DFT results

r2SCAN meta-GGA predicts that the (110) surface of CuHg2BS4 [I-4] has a surface energy γ of 0.34 J/m².
As measured, ErMnO3 (P63cm) has a volume of 12.32 Å³/atom (293 K, diffraction). r2SCAN+U gives perovskite ErMnO3 a V/N of 11.1 Å³ per atom.
HSE06 with spin-orbit coupling where it matters, over all directions gives InV3O9 [P2_1/m, monoclinic] an electron effective mass of 1.45 m_0.
r2SCAN meta-GGA gives a (101)-oriented surface of orthorhombic MnCoSi [Pnma, orthorhombic] (remark: on (101), nearest to Co) an energy barrier for dissociating gaseous H2 on the surface (r²SCAN) of 0.099 eV and a TS energy for H2 bond scission calculated with the r2SCAN meta-GGA of 0.10 eV.
an optimally tuned hybrid (PBE-based) gives Ra2WO5 [P1, triclinic] an optimally tuned αSR of 24.9 % and a Wannier function spread (tuning orbital) of 2.42 Å².
r2SCAN meta-GGA predicts that Sc3IrO6 [R-3, rhombohedral] has an incompressibility of 197 GPa.
r2SCAN meta-GGA predicts that the (110) surface of Pd4B [C2/c] has an electron work function of 4.66 eV.
r2SCAN meta-GGA gives MoSi2-type FeAl2 [I4/mmm] a ρ_calc of 4.82 g/cm^3, an energy relative to the most stable decomposition products of -22 meV/atom, a cohesive energy of 4.22 eV/atom and a D(EF) of 0.01 per eV per atom.
r2SCAN+U predicts that ZnMnTi2O6 [R3, rhombohedral] has a V/N of 10.6 Å³ per atom.
r2SCAN meta-GGA gives SrRuSi [P4/nmm, tetragonal] a shear elastic modulus of 29 GPa and an elastic modulus of 67 GPa.
r2SCAN meta-GGA gives ZnZrN2 [Pna2_1, orthorhombic] (elements: metals) a ΔE for the lowest-energy site swap of two unlike atoms of 0.56 eV.
As measured, ZnO (P63mc) has a band gap of 3.3 eV (adamantine, 300 K). HISS predicts that wurtzite ZnO has a calculated HISS band gap of 3.45 eV and a calculated HISS minimum direct gap minus fundamental gap of 0.00 eV.